First-principles data

With MACE-MPA-0 (machine-learned potential), we obtain for SnSi11 [No. 8] a Debye temperature from elastic wave velocities of 419.5 K. Calculations on VFeCoGe [No. 216] with SCAN yield a D(E) averaged from about 0.2 eV below to about 0.2 eV above EF of 0.269 states/eV per atom, an average Fermi velocity of 2.592 10⁵ m/s, a spin polarization around the Fermi energy of 90.15 % and a max. atomic spin moment ms of 1.252 Bohr magnetons. Calculations on hexagonal diamond silicon [No. 194] (+3.6% biaxial strain in (0001), no Poisson relaxation) with PBEsol yield a strain energy of 35.59 meV per atom and an average in-plane stress (tensile positive) of 7.377 GPa. Calculations on PbSnO2 [P4mm] with rev-vdW-DF2 yield a volume per atom of 19.0 Å³/atom. Calculations on lonsdaleite-type tin with rVV10 (remark: doubtful) yield a D(E) averaged from about 0.2 eV below to about 0.2 eV above EF of 0.084 states/eV per atom. Calculations on Ga2InAsSb2 [No. 156] with AM05 (remark: doubtful: it includes the strain energy of another functional's geometry) yield a formation energy of -0.12 eV atom⁻¹. With PBE, we obtain for HfN (hafnium nitride) [No. 194] (remark: doubtful: it includes the strain energy of another functional's geometry) a formation energy of -1.67 eV atom⁻¹. In experiments on HfN (B1, Fm-3m), the formation enthalpy is -88.2 kcal/mol (298 K). With PBEsol, we obtain for Ag3BiO3 [No. 161] a calculated smallest direct gap of 1.658 eV. Calculations on an ultrathin sheet of WMoTe4 with PBE yield an ionization potential (IP) of 4.74 eV. Calculations on TiV3O8 [No. 10] (ε_biax = -0.5% in the (001) plane) with rSCAN yield a total magnetic moment per atom of 0.25 μ_B/atom. With PBE, we obtain for fcc aluminum a volume per atom of 16.4 Å³/atom. When it is measured, the volume is 16.60 Å³/atom (diffraction). Calculations on WRu [No. 123] with LDA yield a calculated energy band gap of 0.00 eV. When WRu (phase not stated) is measured, the band gap is 0 eV (a metal, no gap).